Calculated properties

Task: estimate the r2SCAN+D4 result for Br3F (Cmc2_1) (at 2 gigapascals).
Answer: average volume per atom 24 Å^3/atom

Task: estimate the SevenNet-l3i5 (machine-learned potential) result for Ba2PtAu (Amm2) (at 3 gigapascals).
Answer: average volume per atom 30 Å^3/atom

Task: estimate the EAM (force field) result for TaFePtPd (I-4m2) (remark: doubtful: it relaxed to a cell whose proportions differ from the given one's by over 8%).
Answer: average volume per atom 15 Å^3/atom

Q: What does DFT-PBEsol give for Ge3Se4O2 (P1) ((010)-plane biaxial strain: +1.2%)?
A: The average volume per atom is 23 Å^3/atom.

Q: What does r2SCAN+D3(BJ)-ATM+SOC give for YScAg3 (Cmcm)?
A: The average volume per atom is 20 Å^3/atom.

Q: What does DFT-HSE06 give for GeSi6C (P3m1)?
A: The average volume per atom is 18 Å^3/atom.

Task: estimate the r2SCAN+D3(BJ) result for K2NaLiSSe (Pmm2) ((100)-plane biaxial strain: -1%).
Answer: average volume per atom 24 Å^3/atom

Q: What does vdW-DF3-opt1 give for La3FeBi (R3m) ((0001)-plane biaxial strain: -1%)?
A: The average volume per atom is 28 Å^3/atom.

Task: estimate the HISS result for NiAs-type scandium monotelluride ((11-20)-plane biaxial strain: -2%).
Answer: average volume per atom 25 Å^3/atom

Q: What does rev-vdW-DF2 give for ZrTiSi (I4/mmm)?
A: The average volume per atom is 18 Å^3/atom.

Task: estimate the DFT-r2SCAN result for Pt4Si3Ge (R3m).
Answer: average volume per atom 15 Å^3/atom

Task: estimate the DFT (LDA) result for Rb2LiIrO6 (Fm-3m).
Answer: average volume per atom 13 Å^3/atom

Q: What does DFT-PBEsol give for Sc2Se2O6ClF (Pm)?
A: The average volume per atom is 17 Å^3/atom.

Q: What does r2SCAN+rVV10 give for GaScIn2N4 (Cm)?
A: The average volume per atom is 11 Å^3/atom.

Measurements on CdO (Fm-3m) find a volume of 12.94 Å³/atom (diffraction).
Task: estimate the PET-OMat-S (machine-learned potential) result for CdO (cadmium(II) oxide) (P3m1).
Answer: average volume per atom 17 Å^3/atom

Q: What does HISS give for V5Pt (Cmmm)?
A: The average volume per atom is 13 Å^3/atom.

Task: estimate the DFT-r2SCAN result for Y3RhGa3Si2 (P-62m).
Answer: average volume per atom 19 Å^3/atom

Q: What does TM give for WPtAg (P4/nmm)?
A: The average volume per atom is 16 Å^3/atom.

In experiments on unstrained TiAu2 (I4/mmm), the volume is 16.74 Å³/atom (diffraction).
Q: What does MACE-MPA-0 (machine-learned potential) give for TiAu2 (I4/mmm) ((100)-plane biaxial strain: -1.2%)?
A: The average volume per atom is 17 Å^3/atom.

Task: estimate the DFT (LDA) result for InGaS2 (R3m).
Answer: average volume per atom 23 Å^3/atom

Task: estimate the r2SCAN+SOC result for YPt2Zn (I4/mmm).
Answer: average volume per atom 17 Å^3/atom

Task: estimate the DFT-PBEsol result for Cs2SrCdCl6 (Fm-3m) ((110)-plane biaxial strain: +1.6%).
Answer: average volume per atom 32 Å^3/atom

Task: estimate the PET-MAD-S 1.6+D3(BJ) (machine-learned potential) result for 4H-tin(IV) sulfide.
Answer: average volume per atom 23 Å^3/atom

Q: What does DFT-PBEsol give for InSn (P4/mmm) (at 1 gigapascals)?
A: The average volume per atom is 26 Å^3/atom.

Task: estimate the r2SCAN+SOC result for NbVC (I-42d).
Answer: average volume per atom 13 Å^3/atom

Q: What does DFT-PBEsol give for ZnInAlSe3Te (P1)?
A: The average volume per atom is 27 Å^3/atom.

Q: What does HSE06+D3 give for HfZrBr8 (P2)?
A: The average volume per atom is 35 Å^3/atom.

Experiment gives Zr3Sn (Pm-3n) a volume of 22.31 Å³/atom (diffraction).
Task: estimate the r2SCAN+rVV10 result for Zr3Sn (P63/mmc).
Answer: average volume per atom 22 Å^3/atom

Task: estimate the PBEsol+U result for ilmenite-type CuVO3 (R-3).
Answer: average volume per atom 10 Å^3/atom

Q: What does DFT-PBEsol give for RuRh (Pmma)?
A: The average volume per atom is 13 Å^3/atom.

Task: estimate the MACE-MPA-0 (machine-learned potential) result for BaK2HfSe3S (P1).
Answer: average volume per atom 34 Å^3/atom

Task: estimate the TM result for Ti2MoPt (Fm-3m).
Answer: average volume per atom 15 Å^3/atom